Computed values

ZrAgCu (space group I4mm) / DFT-r2SCAN (remark: without LO-TO splitting) / top optical phonon 209 cm-1
Zr<sub>2</sub>AgAl<sub>3</sub> (space group R-3m, No. 166) / DFT-HSE06 / calculated band gap 0.00 eV
CdSnO<sub>3</sub> (space group C2/m, No. 12) / r2SCAN+rVV10 (remark: without LO-TO splitting) / top optical phonon 688 cm-1
PoGa<sub>2</sub>S<sub>4</sub> (space group I4/m, No. 87), +3.6% biaxial strain in the (001) plane / DFT-PBEsol / volume 25.1 Å³/atom
TiPtCu (space group P4/nmm, No. 129) / PET-MAD-S 1.6 (machine-learned potential) / bulk modulus 147 GPa
ScAuGe (space group F-43m, No. 216), +0.8% uniaxial strain along [111] / PBEsol on HSE06 bands + SOC / electron mobility at 300 K (mean over directions) 189.7 cm²/(V s) / electron mobility at 300 K (along the stress) 196.4 cm²/(V s) / electron mobility at 300 K (across the stress, on average) 186.3 cm²/(V s) / hole mobility at 300 K (mean over directions) 989.8 cm²/(V s) / hole mobility at 300 K (along the stress) 598.9 cm²/(V s) / hole mobility at 300 K (across the stress, on average) 1185 cm²/(V s)
Na<sub>2</sub>In<sub>2</sub>TeSe<sub>3</sub> (space group C2, No. 5) / DFT-HSE06 / lowest optical phonon at the zone centre (negative if imaginary) 47.30 cm⁻¹
MgZn<sub>2</sub>WN<sub>4</sub> (space group I-42m, No. 121) / DFT-PBEsol / mean electron mass 0.60 m_e
delta′-NbN (space group P63/mmc), +1.5% uniaxial strain along [1-100], other dimensions held / DFT (LDA) / calculated band gap 0.00 eV; vs measured: unstrained NbN (phase not stated): band gap 0 eV (a metal, no gap)
In (space group I4/mmm), +2% uniaxial strain along [001], other dimensions held / PBEsol+D3(BJ) / density of states within about 0.2 eV of the Fermi level 0.415 states/eV per atom / mean Fermi velocity 15.82 10⁵ m/s / Drude plasma energy (mean over directions) 10.77 eV / Drude plasma energy (in the basal plane) 10.61 eV / Drude plasma energy (along c) 11.06 eV / resistivity times mean free path, ρλ (mean over directions) 7.127 10⁻¹⁶ Ω m²; vs measured: unstrained In (I4/mmm): plasma energy 10.9 eV (unrestricted Drude plus two-Lorentz fit)
TiPtNi<sub>2</sub> (space group P4/mmm, No. 123) / DFT-r2SCAN / density of states within about 0.2 eV of the Fermi level 0.273 states/eV per atom / mean Fermi velocity 2.690 10⁵ m/s / Drude plasma energy (mean over directions) 2.606 eV / Drude plasma energy (in the basal plane) 2.711 eV / Drude plasma energy (along c) 2.382 eV / resistivity times mean free path, ρλ (mean over directions) 37.40 10⁻¹⁶ Ω m²
Ag<sub>2</sub>Cu<sub>5</sub>Al (space group I4/mmm, No. 139) / DFT-r2SCAN / volume 13.3 Å³/atom
Ir<sub>2</sub>ZnAl (space group P4/mmm, No. 123) / rev-vdW-DF2 / energy of formation -0.59 eV/atom
GaAl<sub>2</sub>P<sub>3</sub> (space group P3m1, No. 156) / DD-RSH-CAM / calculated smallest direct gap 3.107 eV
Ga<sub>3</sub>GeCN<sub>3</sub> (space group Pm, No. 6), at 4.5 GPa / DFT-r2SCAN (remark: without LO-TO splitting) / top optical phonon 774 cm-1
KNa2TlBrCl3 (space group Pm), -3% biaxial strain in the (001) plane / DFT-HSE06 / longest distance from Br to its first shell of neighbours 3.235 Å / strain normal to the (001) plane 2.600 %
SrAl2P2 (space group R-3m), on the lattice of SrIn2P2 / DFT-HSE06 / mean distance to the nearest neighbour 2.701 Å / mean distance from the Al site to its 4 nearest neighbours 2.597 Å
Sc2Se2Te (space group Immm), +1% biaxial strain in the (100) plane / GW (G₀W₀@r2SCAN) / calculated smallest direct gap 2.508 eV
Mo3S4Se2 (space group P3m1), on the lattice of Zr3S4Se2 / HISS / largest spin moment on one atom 2.009 μB
Sc<sub>3</sub>Co<sub>2</sub>Ni (space group P4/mmm, No. 123) / DFT-r2SCAN / lattice constant a 3.154 Å / lattice constant c 9.386 Å / density 5.540 g/cm³ / mean distance to the nearest neighbour 2.710 Å / mean distance from Ni to its 14 nearest neighbours 2.907 Å
Pd2AuAl3 (space group P4/mmm) / optB88-vdW / volume 15.1 Å³/atom
Sc2ZnGeO6 (space group R-3) / DFT-r2SCAN (remark: without LO-TO splitting) / top optical phonon 706 cm-1
Li<sub>3</sub>MoO<sub>3</sub>F<sub>3</sub> (space group R3, No. 146), +2% biaxial strain in the (0001) plane / DFT-r2SCAN (remark: without LO-TO splitting) / top optical phonon 927 cm-1
VNiIrPt (space group Pmmm, No. 47) / DFT-PBEsol / density 15.84 g/cm³ / mean distance to the nearest neighbour 2.602 Å / lattice constant a 3.609 Å / lattice constant b 3.749 Å / lattice constant c 3.850 Å / mean distance from the Ni site to its 12 nearest neighbours 2.642 Å